Calculated properties

Q: What does LAK give for Zr2NbN3 in P-6, No. 174?
A: The mean atomic volume is 12.9 Å^3/atom.

Q: What does PET-OMat-S (machine-learned potential) give for SnGe3O8 in Cmmm (+1.2% uniaxial strain along [010])?
A: The mean atomic volume is 10.6 Å^3/atom.

Q: What does MACE-MPA-0 (machine-learned potential) give for Ge3CO8 in C2, No. 5?
A: The mean atomic volume is 13.3 Å^3/atom.

Q: What does CHGNet 0.3.0 (machine-learned potential) give for CrTiCN in Cm, No. 8 (at 1.5 GPa)?
A: The mean atomic volume is 9.1 Å^3/atom.

Task: estimate the SevenNet-l3i5 (machine-learned potential) result for Na2TiWO6 in R3, No. 146 (-0.5% uniaxial strain along [11-20]).
Answer: mean atomic volume 11.6 Å^3/atom

Task: estimate the PBEsol result for HfZr2O6 in Immm (at 4 GPa).
Answer: mean atomic volume 10.6 Å^3/atom

Q: What does PBE give for rock-salt germanium selenide in Fm-3m, No. 225?
A: The mean atomic volume is 22.7 Å^3/atom.
In the lab, GeSe (Pnma) shows a volume of 22.91 Å³/atom (diffraction).

Q: What does PET-MAD-S 1.6 (machine-learned potential) give for MgBi2O5 in Cmcm, No. 63?
A: The mean atomic volume is 15.5 Å^3/atom.

Task: estimate the SevenNet-l3i5 (machine-learned potential) result for Ti3Mn3Sn2 in P-6m2, No. 187.
Answer: mean atomic volume 16.1 Å^3/atom

Q: What does PBE give for RhCo4Ni in Cm, No. 8 (+1% biaxial strain in the (001) plane)?
A: The mean atomic volume is 11.7 Å^3/atom.

Task: estimate the PBEsol result for VWC2 in R-3m.
Answer: mean atomic volume 9.5 Å^3/atom

Q: What does r²SCAN give for 10H-SiC in P3m1 (at 5 GPa)?
A: The mean atomic volume is 10.1 Å^3/atom.
Measurements on SiC (P3m1) at ambient pressure find a volume of 10.34 Å³/atom (diffraction).

Task: estimate the RPBE result for ZrTaSi2 in Pmmm, No. 47.
Answer: mean atomic volume 17.2 Å^3/atom

Task: estimate the GFN1-xTB (tight binding) result for 2H-WS2 in P63/mmc (remark: doubtful: it relaxed to a cell whose proportions differ from the given one's by over 8%).
Answer: mean atomic volume 17.1 Å^3/atom
In experiments on it, the volume is 17.68 Å³/atom (diffraction).

Q: What does PBE give for MgHfBi2 in R-3m?
A: The mean atomic volume is 28.0 Å^3/atom.

Task: estimate the PBEsol result for ScBN2 in Pna21, No. 33 (at 5 GPa).
Answer: mean atomic volume 8.8 Å^3/atom

Q: What does PBE give for Ba2ScNbO6 in Pmm2, No. 25?
A: The mean atomic volume is 14.6 Å^3/atom.

Q: What does TPSS give for Hf2Zr3O10 in R-3m, No. 166 (at 2 GPa)?
A: The mean atomic volume is 10.9 Å^3/atom.

Task: estimate the PET-OMAD-S+D3(BJ) (machine-learned potential) result for WMoSe4 in P-6m2, No. 187 (+0.75% biaxial strain in the (0001) plane).
Answer: mean atomic volume 19.0 Å^3/atom

Q: What does SevenNet-l3i5 (machine-learned potential) give for PtFe in Pm-3m, No. 221 (remark: not the ground state)?
A: The mean atomic volume is 14.4 Å^3/atom.
Experimentally, PtFe (P4/mmm) has a volume of 13.70 Å³/atom (diffraction).

Q: What does MACE-MPA-0 (machine-learned potential) give for AgBiO3 in R-3?
A: The mean atomic volume is 15.3 Å^3/atom.
Measurements on it find a volume of 14.81 Å³/atom (diffraction).

Q: What does SevenNet-0 (machine-learned potential) give for Al2InGaO6 in P-6m2, No. 187?
A: The mean atomic volume is 11.2 Å^3/atom.

Q: What does PBE give for SmMn4Sn6 in C2, No. 5?
A: The mean atomic volume is 20.8 Å^3/atom.

Task: estimate the PET-OMat-S (machine-learned potential) result for TaNb3N4 in Pmm2, No. 25 (+1.5% biaxial strain in the (001) plane).
Answer: mean atomic volume 11.3 Å^3/atom